{"formula": "La3TiBi5", "sg": "P63/mcm", "xc": "r²SCAN+rVV10", "mean atomic volume [Å3/atom]": 30, "expt.": "volume 29.26 Å³/atom (293 K, diffraction)"}
{"formula": "MoZn5Al8", "sg": "I-4m2", "xc": "r²SCAN", "mean atomic volume [Å3/atom]": 16}
{"formula": "cubic Laves phase LuCo2", "sg": "Fd-3m", "xc": "r²SCAN", "mean atomic volume [Å3/atom]": 15, "expt.": "volume 15.06 Å³/atom (diffraction)"}
{"formula": "PdAgAuBi", "sg": "F-43m", "xc": "r²SCAN", "mean atomic volume [Å3/atom]": 19}
{"formula": "Na3Mg2RhO6", "sg": "C2/m", "xc": "r²SCAN", "mean atomic volume [Å3/atom]": 11}
{"formula": "Cs2PuS3", "sg": "P21/m", "xc": "r²SCAN+rVV10", "mean atomic volume [Å3/atom]": 32}
{"formula": "Ti2SeS3", "sg": "R-3m", "xc": "r²SCAN+rVV10", "mean atomic volume [Å3/atom]": 21}
{"formula": "NbWB2", "sg": "Pmc21", "xc": "r²SCAN", "mean atomic volume [Å3/atom]": 11}
{"formula": "CuCr2O4H", "sg": "P-6m2", "xc": "r²SCAN+U", "mean atomic volume [Å3/atom]": 10}
{"formula": "Sc5RuIn4", "sg": "P4/mmm", "xc": "r²SCAN", "mean atomic volume [Å3/atom]": 21}
{"formula": "B2 MgPd", "xc": "r²SCAN", "mean atomic volume [Å3/atom]": 16, "expt.": "volume 15.19 Å³/atom (diffraction)"}
{"formula": "PdBi3", "sg": "Im-3", "xc": "r²SCAN+rVV10", "mean atomic volume [Å3/atom]": 30}
{"formula": "Sr3Sn4", "sg": "Cmcm", "xc": "r²SCAN", "mean atomic volume [Å3/atom]": 33}
{"formula": "Ca2Ag3Cl8", "sg": "C2/m", "xc": "r²SCAN+rVV10", "mean atomic volume [Å3/atom]": 25}
{"formula": "Ag2Ge3Br8", "sg": "C2/m", "xc": "r²SCAN+rVV10", "mean atomic volume [Å3/atom]": 28}
{"formula": "Rh5IrAl6", "sg": "Cmmm", "xc": "r²SCAN", "mean atomic volume [Å3/atom]": 13}
{"formula": "LaSc2Au4Al", "sg": "R-3m", "xc": "r²SCAN", "mean atomic volume [Å3/atom]": 21}
{"formula": "K2AgCu2Cl6", "sg": "C2/m", "xc": "r²SCAN+U+rVV10", "mean atomic volume [Å3/atom]": 25}
{"formula": "BaGeMoO6", "sg": "P312", "xc": "r²SCAN", "mean atomic volume [Å3/atom]": 14}
{"formula": "Sr2VN3", "sg": "Cmcm", "xc": "r²SCAN", "mean atomic volume [Å3/atom]": 17}
{"formula": "Y2InAl", "sg": "Amm2", "xc": "r²SCAN", "mean atomic volume [Å3/atom]": 27}
{"formula": "HfFeSi", "sg": "P-62m", "xc": "r²SCAN", "mean atomic volume [Å3/atom]": 15}
{"formula": "CrIrGa2", "sg": "Fm-3m", "xc": "r²SCAN", "mean atomic volume [Å3/atom]": 14}
{"formula": "SrIrZn2Ga", "sg": "P4/mmm", "xc": "r²SCAN", "mean atomic volume [Å3/atom]": 22}
{"formula": "YScS3", "sg": "Pnma", "xc": "r²SCAN", "mean atomic volume [Å3/atom]": 21}
{"formula": "FrRbAg2Po2", "sg": "P-3m1", "xc": "r²SCAN+rVV10", "mean atomic volume [Å3/atom]": 38}
{"formula": "Ni2GeSi", "sg": "Pmn21", "xc": "r²SCAN", "mean atomic volume [Å3/atom]": 13}
{"formula": "TlMgPuBr6", "sg": "P-31c", "xc": "r²SCAN+rVV10", "mean atomic volume [Å3/atom]": 34}
{"formula": "Ge5Si11", "sg": "Cm", "xc": "r²SCAN", "mean atomic volume [Å3/atom]": 21}
{"formula": "Sr2Mn2CmO7", "sg": "I4/mmm", "xc": "r²SCAN+U", "mean atomic volume [Å3/atom]": 12}
{"formula": "BaMgCuGa", "sg": "R3m", "xc": "r²SCAN", "mean atomic volume [Å3/atom]": 27}
{"formula": "C3H11ClNOP", "sg": "P-1", "xc": "r²SCAN+rVV10", "mean atomic volume [Å3/atom]": 10, "expt.": "volume 9.91 Å³/atom (106 K, diffraction)"}